DFT results

We ran r²SCAN+U on monoclinic CrSO4Cl (space group C2/c, no. 15) and found that its calculated Eg (direct) is 2.34 eV. We ran r2SCAN on trigonal Pd-Au-Zn-Sn compound Pd4Au3Zn3Sn2 (space group P-3m1, no. 164) (nonmagnetic calculation) and found that its cell volume per atom is 16.3 Å3/atom. When LiMn2F6 (space group Cmmm) is calculated with r²SCAN+U, the formation energy from the elements is -2.93 eV/atom. When monoclinic AgHgInI6 (silver mercury indium iodide) (space group C2, no. 5) is calculated with PBE, the cell volume per atom is 86.6 Å3/atom. When tetragonal Fe-Pt-Sn compound Fe2PtSn (space group I4/mmm, no. 139) is calculated with r2SCAN, the largest site-resolved magnetic moment is 2.98 μ_B, the μ0M is 0.00 T, the magnitude of the spin polarisation of the Fermi-level density of states is 0.0 % and the ferromagnetic stabilization energy relative to the lowest competing magnetic order is -55 meV per magnetic atom. We ran PBE on tetragonal Mn-Pt compound Mn2Pt3 (space group I4/mmm, no. 139) and found that its formation energy from the elements is -0.40 eV/atom. We ran r2SCAN on CsV2OS2 (space group P4/mmm) and found that its cell volume per atom is 19.9 Å3/atom. We ran r²SCAN+rVV10 on triclinic MnO3H3 (space group P1, no. 1) and found that its largest site-resolved magnetic moment is 3.23 μ_B, its μ0M is 0.00 T and its ferromagnetic stabilization energy relative to the lowest competing magnetic order is -27 meV per magnetic atom. When RbNaO2 (space group P63/mmc) is calculated with r2SCAN, the calculated Eg (direct) is 2.01 eV. When cubic K2CrF6 (space group Fm-3m) is calculated with r²SCAN+U fit to orders, Monte Carlo, the TC (energy-mapping method) is 1 K. We ran r²SCAN+rVV10 on hexagonal NaLaS2 (sodium lanthanum sulfide) (space group P63mc, no. 186) and found that its formation energy from the elements is -2.09 eV/atom. When triclinic Na3SrMnO5 (sodium strontium manganese oxide) (space group P1, no. 1) is calculated with r2SCAN, the theoretical density is 3.74 g/cm^3, the ΔE vs. competing phases is 102 meV per atom and the atomization energy per atom is 4.22 eV/atom. When CaEu4Br4F6 (space group I4/mmm) is calculated with r2SCAN, the cell volume per atom is 20.0 Å3/atom. When monoclinic NS2F8As (space group P21/m, no. 11) is calculated with r²SCAN+D4, the magnetization M is 0.00 μB per atom. We ran HSE06 on CdI2-type MgI2 and found that its calculated Eg (direct) is 4.74 eV. In experiments on CuBr (F-43m), the band gap is 3.07 eV (1.6 K). We ran DD-r²SCANH with spin-orbit coupling on gamma-CuBr and found that its calculated bandgap is 2.64 eV.